Calculated properties

beta-Cu₂P₂O₇ [C2/m], pressure: 3 GPa by DFT (PBE) => density of states within about 0.4 eV of the Fermi level 0.452 states/eV per atom, largest spin moment on one atom 0.000 μB
indium gallium nitride (InGaN₂) [P3m1] by PBE0 => calculated band gap 2.03 eV [measured: In0.5Ga0.5N (alloy, wurtzite, P63mc): band gap = 1.75 eV (film, 295 K, optical absorption)]
Si₃GeSn₂ [Imm2] by RPBE (remark: doubtful: it includes the strain energy of another functional's geometry) => formation energy 0.15 eV/atom
Re₂Se₄Cl₅ [P1] by r2SCAN+rVV10 (remark: doubtful) => hole mass (harmonic mean over directions) 3.122 m_e
Ga2PSb [P-4m2] by PBE0 => calculated smallest direct gap 1.383 eV
ZrSiC₂ [P6₃mc] by PET-OMat-S (machine-learned potential) => volume 13.6 Å³/atom
HfPtSi2 [Pmn21] by r2SCAN+rVV10 => density of states within about 0.2 eV of the Fermi level 0.274 states/eV per atom
Ti₆GaBSb [P6̄] by DFT-LDA => formation energy -0.56 eV/atom
LaTiNO₂ [Pmma] by SevenNet-0 (machine-learned potential) => formation energy -2.72 eV/atom
intermetallic AgIn [P4/mmm], (110) biaxial strain, ε = +1% by PBEsol+D3(BJ) => density of states within about 0.2 eV of the Fermi level 0.335 states/eV per atom, mean Fermi velocity 12.33 10⁵ m/s
tantalum niobium oxide (TaNbO₅) [P2/m], (100) biaxial strain, ε = -1.5% by DFT (PBEsol) (remark: doubtful) => hole mass (harmonic mean over directions) 4.667 m_e
cubic perovskite EuTiO₃, pressure: 12 GPa by SCAN => magnetic moment 1.39 μB/atom [measured: EuTiO3 (perovskite, slightly tetragonal at low temperature, I4/mcm) at ambient pressure: saturation moment per atom = 1.346 μB (powder, SQUID magnetometry)]
hafnium titanium oxide (HfTiO₄) [Pc], (010) biaxial strain, ε = -0.5% by DFT (PBEsol) (remark: doubtful) => hole mass (harmonic mean over directions) 1.259 m_e
copper germanide (Cu₃Ge) [P6̄m2], +1.5% (0001) biaxial strain, out-of-plane dimension fixed by PET-OMat-S (machine-learned potential) => energy relative to the unstrained cell 4.441 meV/atom, mean in-plane stress, positive in tension 3.467 GPa
CuMnAs [Pmm2], +0.5% biaxial strain in the (001) plane by DFT (PBE) => calculated band gap 0.00 eV
hafnium zirconium nitride (HfZrN₂) [P4/mmm], uniaxially strained by +2% along [100] by r2SCAN meta-GGA => lowest optical phonon at the zone centre (negative if imaginary) 172.9 cm⁻¹
cadmium indium oxide (Cd₂In₂O₅) [P3̄m1], pressure: 4 GPa by DFT-LDA => calculated band gap 0.22 eV
MnGe [P213], +0.75% biaxial strain in the (001) plane by DFT (PBEsol) => magnetic moment 0.95 μB/atom [measured: unstrained MnGe (B20, P213): saturation moment per atom = 0.95 μB (in a saturating field, 5 K, approximate; field-induced technical saturation above about 13 T, helimagnet, magnetization curves)]
rutile SnO₂, (001) biaxial strain, ε = +3% by PBE+D3 => lowest optical phonon at the zone centre (negative if imaginary) 118.9 cm⁻¹
calcium indium silicide (CaIn₂Si₂) [P4mm], uniaxially strained by +1.5% along [001] by PBE+D4 (remark: doubtful) => density of states within about 0.2 eV of the Fermi level 0.165 states/eV per atom
BaZnOS [Cmcm] by HSE06 hybrid DFT => calculated band gap 3.41 eV [measured: band gap = 3.9 eV (powder, diffuse reflectance)]
TlGaOSe [Pmm2] by DFT (PBEsol) => volume 22.1 Å³/atom
intermetallic CaPb₂ [P6₃/mmc] by DFT (PBEsol) => density of states within about 0.2 eV of the Fermi level 0.431 states/eV per atom
Cs [Im3̄m], (111) biaxial strain, ε = +1.5% by PBE+SOC => volume 84.4 Å³/atom [measured: unstrained Cs (Im-3m): volume = 111.66 Å³/atom (78 K, diffraction)]
indium gallium arsenide (In₃Ga₂As₅) [Cm], (100) biaxial strain, ε = -1% by DFT (PBE) => lattice constant a 14.11 Å, lattice constant b 4.205 Å, lattice constant c 10.30 Å, density 5.326 g/cm³, mean distance to the nearest neighbour 2.535 Å, shortest distance from As to its first shell of neighbours 2.476 Å
In₆Se₅S, nanosheet by r2SCAN+D3(BJ) (remark: doubtful) => hole mass (harmonic mean over directions) 5.277 m_e
intermetallic TaNbV₄ [F4̄3m], at the lattice parameters of TaNbCr₄ by WC => density of states within about 0.2 eV of the Fermi level 1.339 states/eV per atom
scandium aluminum phosphide (ScAlP₂) [P3m1] by DFT-LDA => elastic Debye temperature 303.8 K
Ga₇CCl₁₂ [R3̄] by PET-MAD-S 1.6 (machine-learned potential) => formation energy -0.75 eV/atom
intermetallic MnAg [Pm3̄m] by r2SCAN+rVV10 (remark: not the ground state) => volume 16.4 Å³/atom
Hf2S3Se, sheet by HSE06@PBE => calculated band gap 1.80 eV
intermetallic Zn₂Al₃ [C2/m], +2% (100) biaxial strain, out-of-plane dimension fixed by DFT (PBEsol) => density of states within about 0.2 eV of the Fermi level 0.359 states/eV per atom, energy relative to the unstrained cell 6.252 meV/atom, mean in-plane stress, positive in tension 3.348 GPa